First-principles data

With EAM (force field), we obtain for the (010) MoW3 surface in Immm, #71 (slab thickness = 4.5 Å) a surface energy γ of 2.44 J/m2. With SevenNet-l3i5 (machine-learned potential), we obtain for AlGa2ScO6 in R3, #146 a formation enthalpy of -2.52 eV/atom. With rev-vdW-DF2, we obtain for a neutral N interstitial in pyrite-type PtSb2 in Pa-3 (24-atom cell) a near-Fermi-level density of states (DOS, window half-width ≈ 0.4 eV) of 0.254 states/eV per atom. With revPBE+D3(BJ), we obtain for the (110) surface plane of argutite (GeO2) (slab thickness = 15.7 Å) an E_vac − E_VBM of 7.63 eV. With PBE, we obtain for a Nb substitutional on Zr (Nb_Zr) (site 1 of 2) in Zr3HfO8 in P-4m2, #115 (1/12 substitution) a net spin magnetisation per cell of 1 μB. Calculations on a free-standing 2D crystal of 2H-NbS2 (5 monolayers) with LDA yield a work function of 6.32 eV. Calculations on the (010) Al6As5P surface in Cm, #8 (slab thickness = 6.0 Å) with r2SCAN yield a calculated energy band gap of 0.71 eV. Calculations on the (010) surface of Mo3Al in Immm (8.8 Å film) with r²SCAN+rVV10 (remark: doubtful: it includes the strain energy of another functional's geometry) yield a surface energy γ of 2.86 J/m2. Calculations on Sn3S2Se4 in Cm, #8 with r²SCAN+rVV10 yield a calculated energy band gap of 1.02 eV. With PBE, we obtain for the (11-20) HgMgSeTe surface in R3m, #160 (slab thickness = 4.4 Å) (remark: doubtful: it includes the strain energy of another functional's geometry) a surface energy γ of 0.22 J/m2. Calculations on the (100) PdCo6 surface in C2/m, #12 (slab thickness = 12.6 Å) with PBE yield a surface energy γ of 2.12 J/m2. Calculations on the (11-20) Zn5S3Se2 surface in R3m, #160 (slab thickness = 5.7 Å) with PET-MAD-S 1.6 (machine-learned potential) yield a surface energy γ of 0.50 J/m2. With LDA, we obtain for Ti2SrBaTe6 in P-6m2, #187 a near-Fermi-level density of states (DOS, window half-width ≈ 0.4 eV) of 0.527 states/eV per atom. Calculations on the (11-20) surface of Ga2AlAs3 in P3m1 (10.2 Å film) with PBE+D3 (remark: doubtful: it includes the strain energy of another functional's geometry) yield a surface energy γ of 0.80 J/m2. Experimentally, bulk Sb2Te3 (R-3m) has a band gap of 0.28 eV. Calculations on a free-standing 2D crystal of Sb2Te3 in R-3m, #166 (3 monolayers) with LDA (VWN) yield a calculated energy band gap of 0.25 eV. With PBE+D3(BJ), we obtain for the (100) Mg2Ge3O8 surface in C2/m, #12 (slab thickness = 4.9 Å) an E_vac − E_VBM of 5.20 eV.